Compound & Symmetry & System & experiment & Theory & Remark & top zone-centre optical mode [cm^-1] \\
\hline
MgPd5 & Cmmm & - & - & DFT-PBEsol & without LO-TO splitting & 272 \\
zinc blende AsB & - & - & highest zone-centre phonon = 698 cm⁻¹ (zinc blende, single crystal, 294 K, Raman spectroscopy) & DFT-PBEsol & without LO-TO splitting & 693 \\
Co5Mg & P-62m & - & - & DFT-r2SCAN & doubtful: it relaxed to a cell whose proportions differ from the given one's by over 8%; without LO-TO splitting & 347 \\
Ga2NSb & Pmc21 & uniaxial [100] strain of -2.4% & - & DFT-r2SCAN & without LO-TO splitting & 555 \\
Al7AuBa2 & P-4m2 & - & - & DFT-PBEsol & without LO-TO splitting & 336 \\
Cd5S3SeTe2Zn & Cm & (010) biaxial strain, ε = -3% & - & DFT-HSE06 & without LO-TO splitting & 303 \\
PbSn4Te5 & C2/m & - & - & DFT-r2SCAN & without LO-TO splitting & 114 \\
AlIr7 & Fm-3m & - & - & PET-MAD-S 1.6 (machine-learned potential) & without LO-TO splitting & 255 \\